Compound	Space group	System	observed	Method	Theoretical direct gap Eg,dir [eV]
Ga5AlN6	P31m	-0.75% biaxial strain in the (0001) plane	-	PBEsol	2.082
SrH4As2O8	No. 2	-	-	HSE06@PBE	5.748
1T-SnSe2	P-3m1	+2% uniaxial strain along [1-100]	unstrained SnSe2 (CdI2 type, P-3m1): smallest direct gap 1.62 eV (single crystal, 300 K, forbidden direct transitions, optical absorption edge)	HSE06@PBE	1.233
rutile TiO2	P42/mnm	+1% biaxial strain in the (001) plane, other dimensions held	unstrained TiO2 (rutile, P42/mnm): smallest direct gap 3.2 eV	GW (G0W0@PBEsol)	3.336
NbSe2Br2	No. 12	+3.6% biaxial strain in the (001) plane, other dimensions held	-	HSE06@PBE	1.427
o-HfO2	No. 29	-	HfO2 (phase not stated): smallest direct gap 5.9 eV	GW (G0W0@PBE)	6.295
ZrWO5	No. 107	at 6 GPa	-	HSE06@PBE	3.308
Al3B5N8	No. 38	at 6 GPa	-	r2SCAN+rVV10	3.087
HfSn3S8	I-42m	-	-	HSE06	0.401
ordered W0.5Mo0.5S0.25Se1.75	No. 6	-	-	PBE+D3(BJ)	1.082
ordered Ga0.5Al0.5As	No. 8	-	-	HSE06@PBE	1.662
In4Ga2P3As3	No. 8	-2.25% uniaxial strain along [001]	-	r2SCAN	0.715
Mg4ZnCdO6	No. 6	+1% biaxial strain in the (001) plane, other dimensions held	-	PBE0	4.775
Zn2HfSiO6	R3	-	-	HSE06@PBE	5.395
cubic NaTaO3	Pm-3m	-3% uniaxial strain along [001]	unstrained NaTaO3 (orthorhombic, Pnma): band gap 4.1 eV (direct)	GW (G0W0@PBE)	4.263
PbO	No. 31	+0.75% biaxial strain in the (010) plane	unstrained PbO (P4/nmm): smallest direct gap 2.84 eV (300 K, optical absorption)	HSE06@PBE	2.708